First-principles data

[LDA] monoclinic HfZrO4 (hafnium zirconium oxide) (P21/m), (010) surface, 3.6 Å thick film: ionisation energy = 6.43 eV
[GGA-PBE] CsCl-type CsI(110) surface (Pm-3m), 16.5 Å thick film: ionisation energy = 4.94 eV; vs measured: CsI (Pm-3m): ionisation energy = 6.45 eV (photoelectric threshold)
[LDA] rhombohedral Y2O3 (yttrium oxide) (R-3c), (0001) surface, 7.6 Å thick film: ionisation energy = 4.19 eV
[PBE+D3(BJ)] rhombohedral InS (indium sulfide) (R3m), ultrathin sheet, 2-layer slab: ionisation energy = 6.12 eV
[GGA-PBEsol] zincblende CdO(110) surface, 9.0 Å thick film: ionisation energy = 5.71 eV
[GGA-PBEsol] monoclinic Li3Al2GaO6 (lithium aluminum gallium oxide) (C2/m), (010) surface, 4.3 Å thick film: ionisation energy = 5.46 eV
[r²SCAN] rocksalt PbTe(001) surface, 9.7 Å thick film: ionisation energy = 4.57 eV; vs measured: PbTe (Fm-3m): ionisation energy = 4.9 eV (photoemission threshold)
[GGA-PBE] orthorhombic GeSiO4(100) surface (Pmn21), 7.0 Å thick film: ionisation energy = 6.73 eV
[optB86b-vdW] monoclinic WSSe (Pm), ultrathin sheet, 2-layer slab (remark: doubtful): ionisation energy = 5.17 eV
[GGA-PBE] HfZrPtS6 (hafnium zirconium platinum sulfide), ultrathin sheet: ionisation energy = 6.37 eV
[GGA-PBE] monoclinic BaPSe3(010) surface (P21/c), 8.1 Å thick film: ionisation energy = 4.32 eV
[PW91] trigonal Zn2SeTe(11-20) surface (P3m1), 6.2 Å thick film: ionisation energy = 5.64 eV
[LDA] tetragonal Ga3As2P(100) surface (I-4m2), 8.0 Å thick film: ionisation energy = 5.24 eV
[HSE06@PBE] 2H-MoTe2, ultrathin sheet, 2-layer slab: ionisation energy = 4.90 eV; vs measured: MoTe2 (P63/mmc): ionisation energy = 4.9 eV ((0001) face, photoemission)
[GGA-PBEsol] AlSb (F-43m), (110) surface, 17.6 Å film: ionisation energy = 4.87 eV; vs measured: ionisation energy = 5.22 eV ((110) face)
[GGA-PBEsol] rhombohedral Cd2SSe(11-20) surface (R3m), 4.2 Å thick film: ionisation energy = 5.83 eV
[HSE06@PBE] 2H-SnS2 (P-3m1), ultrathin sheet, 4-layer slab: ionisation energy = 7.20 eV; vs measured: SnS2 (P-3m1): ionisation energy = 6.44 eV (single crystal, 300 K, slight surface contamination, possible band bending, XPS)
[LDA] orthorhombic Si3GeSn2(100) surface (Imm2), 6.2 Å thick hydrogen-passivated film: ionisation energy = 4.74 eV
[LDA] rhombohedral PbSnSSe(11-20) surface (R3m), 4.2 Å thick film: ionisation energy = 4.95 eV
[optB86b-vdW] Pb2SnS3 (P21/m), (010) surface, 8.4 Å film: ionisation energy = 4.80 eV
[HSE06@PBE] trigonal SnSSe (P3m1), ultrathin sheet, 3-layer slab (remark: doubtful): ionisation energy = 6.36 eV
[GGA-PBEsol] chalcopyrite AgGaS2(110) surface, 6.0 Å thick film: ionisation energy = 6.02 eV
[r²SCAN] trigonal MgGeN2(11-20) surface (P3m1), 6.4 Å thick film: ionisation energy = 5.21 eV
[GGA-PBEsol] orthorhombic In2AlAs3 (indium aluminum arsenide) (Imm2), (010) surface, 18.9 Å thick film: ionisation energy = 4.97 eV
[GGA-PBEsol] α-Bi(11-20) surface, 6.8 Å thick film: ionisation energy = 4.49 eV
[revPBE] monoclinic Ge2SSe (P21/m), ultrathin sheet, 1L: ionisation energy = 4.56 eV; vs measured: Ge2SSe (alloy, Pnma): ionisation energy = 5.6 eV (XPS)
[HSE03] Ga8Se5S3, sheet (remark: doubtful): ionisation energy = 6.31 eV
[HSEsol] orthorhombic TiPtSi (titanium platinum silicide) (Pnma), (010) surface, 3.8 Å thick film: ionisation energy = 4.58 eV
[LDA] cubic AlN (aluminum nitride) (Fm-3m), (001) surface, 10.1 Å thick film: ionisation energy = 5.07 eV; vs measured: AlN (P63mc): ionisation energy = 9.5 eV (air-exposed epitaxial film, unchanged after sputter and anneal, synchrotron ARUPS)
[LDA] GeSiCSn (P3m1), (11-20) surface, 7.4 Å film: ionisation energy = 4.78 eV
[GGA-PBE] BeZn2S2Te (Imm2), (010) surface, 5.9 Å film: ionisation energy = 4.89 eV
[PBE+D3] Ga3AlS6 (Cm), (010) surface, 5.5 Å film (remark: doubtful: the cells may differ in a second way, such as a distortion that only some of them made, so their differences needn't come from the stated change): ionisation energy = 5.65 eV